With DFT (PBEsol), we obtain for ordered Tl2Cd0.5Hg0.5SiSe4 [P-42m, No. 111] (remark: without LO-TO splitting) a highest optical phonon frequency at Γ of 394 1/cm.
Calculations on MgInAlTe4 [I-4, No. 82] with PET-OMAD-S (machine-learned potential) (remark: without LO-TO splitting) yield a highest optical phonon frequency at Γ of 319 1/cm.
Calculations on RbLiHfF6 [P312, No. 149] with DFT (PBEsol) (remark: without LO-TO splitting) yield a highest optical phonon frequency at Γ of 588 1/cm.
Calculations on Fe8Co3Pt2Ni3 [Amm2, No. 38] with EAM (force field) (remark: without LO-TO splitting) yield a highest optical phonon frequency at Γ of 294 1/cm.
Calculations on VCr2GaO6 [R3, No. 146] with CHGNet 0.3.0 (machine-learned potential) (remark: not the ground state; without LO-TO splitting) yield a highest optical phonon frequency at Γ of 548 1/cm.
Calculations on a two-dimensional (2D) nanosheet of GeSeTe (biaxially strained in plane by +1%) with DFT (PBEsol) (remark: without LO-TO splitting) yield a highest optical phonon frequency at Γ of 244 1/cm.
Calculations on carbon disulfide (CS2) [P4_2/mnm, No. 136] with DFT-LDA (remark: without LO-TO splitting) yield a highest optical phonon frequency at Γ of 1530 1/cm. In experiments on CS2 (Cmce), the highest zone-centre phonon is 1530 cm⁻¹ (ATR infrared).
Calculations on InGa4P2As3 [Imm2] with PET-OMAD-S (machine-learned potential) (remark: without LO-TO splitting) yield a highest optical phonon frequency at Γ of 342 1/cm.
Calculations on U2Co3Al [P6_3/mmc, No. 194] with DFT (PBEsol) (remark: without LO-TO splitting) yield a highest optical phonon frequency at Γ of 423 1/cm.
Calculations on TiAg2Pt [P4/mmm, No. 123] with PET-OMat-S (machine-learned potential) (remark: without LO-TO splitting) yield a highest optical phonon frequency at Γ of 194 1/cm.
With SevenNet-l3i5 (machine-learned potential), we obtain for Zr4N2SbS [P-6m2] (remark: doubtful: it relaxed to a cell whose proportions differ from the given one's by over 8%; without LO-TO splitting) a highest optical phonon frequency at Γ of 555 1/cm.
Calculations on Pd2AuAl [P4/mmm] with DFT (PBEsol) (remark: without LO-TO splitting) yield a highest optical phonon frequency at Γ of 327 1/cm.
With DFT (PBEsol), we obtain for Pt4PdNi5 [P4/mmm, No. 123] (remark: without LO-TO splitting) a highest optical phonon frequency at Γ of 252 1/cm.
With PET-MAD-S 1.6 (machine-learned potential), we obtain for SnSb2Se2Te2 [Imm2, No. 44] (remark: without LO-TO splitting) a highest optical phonon frequency at Γ of 198 1/cm.
Calculations on Cd2Hg4Se3Te3 [P3m1, No. 156] with DFT (PBEsol) (remark: without LO-TO splitting) yield a highest optical phonon frequency at Γ of 178 1/cm.
Calculations on SrCr2NiF8 [Cmmm, No. 65] with DFT (PBEsol) (remark: without LO-TO splitting) yield a highest optical phonon frequency at Γ of 465 1/cm.
With DFT-LDA, we obtain for TiZnGa [P6_3/mmc, No. 194] (remark: without LO-TO splitting) a highest optical phonon frequency at Γ of 276 1/cm.
With DFT (PBEsol), we obtain for NiMo8 [I4/mmm, No. 139] (remark: without LO-TO splitting) a highest optical phonon frequency at Γ of 246 1/cm.
With MACE-MPA-0 (machine-learned potential), we obtain for Sc4BiS3 [Pmmm] (remark: without LO-TO splitting) a highest optical phonon frequency at Γ of 362 1/cm.
With HSE06 hybrid DFT, we obtain for SrNiCuZn [R3m] (remark: without LO-TO splitting) a highest optical phonon frequency at Γ of 220 1/cm.
Calculations on YbAu2 [Fd-3m, No. 227] with PET-OMat-S (machine-learned potential) (remark: without LO-TO splitting) yield a highest optical phonon frequency at Γ of 203 1/cm.
With SOGGA, we obtain for Hf4Si2CP [P-3m1, No. 164] (remark: without LO-TO splitting) a highest optical phonon frequency at Γ of 554 1/cm.
Calculations on Ba2CaMgCd2Sb2As2 [Cm] with PET-MAD-S 1.6 (machine-learned potential) (remark: without LO-TO splitting) yield a highest optical phonon frequency at Γ of 226 1/cm.
With PET-OMat-S (machine-learned potential), we obtain for In3Al3Sb4As2 [P3m1, No. 156] (remark: without LO-TO splitting) a highest optical phonon frequency at Γ of 344 1/cm.